Calculated properties

α-copper gallium oxide(11-20) surface, 4.5 Å slab by DFT (r2SCAN) => CBM depth below vacuum 3.86 eV
SnSb2Te4 (space group R-3m), freestanding sheet, thickness of 2 layers by PBE+D2 => CBM depth below vacuum 4.29 eV
Zn4Se2TeS (space group I-42m), (100) surface, 5.7 Å film by DFT-PBEsol => CBM depth below vacuum 3.68 eV
Pb2SeTe(11-20) surface (space group R-3m), 4.4 Å slab by HSE03 => CBM depth below vacuum 3.27 eV
GeSnO4 (space group P21/c), (001) surface, 7.7 Å film by HSE06@PBE => CBM depth below vacuum 5.83 eV
rutile hafnium oxide(001) surface, 8.0 Å slab by hybrid DFT (HSE06) => CBM depth below vacuum 1.72 eV [expt.: HfO2 (phase not stated): electron affinity 2.5 eV]
wurtzite ZnO (space group P63mc), (10-10) surface, 11.4 Å film by DFT (r2SCAN) => CBM depth below vacuum 4.79 eV [expt.: electron affinity 4.6 eV ((10-10) face)]
tin dioxide (SnO2), slab cut parallel to the (001) plane, roughly 8 Å in thickness, outermost O sites occupied by Se by SCAN => CBM depth below vacuum 5.29 eV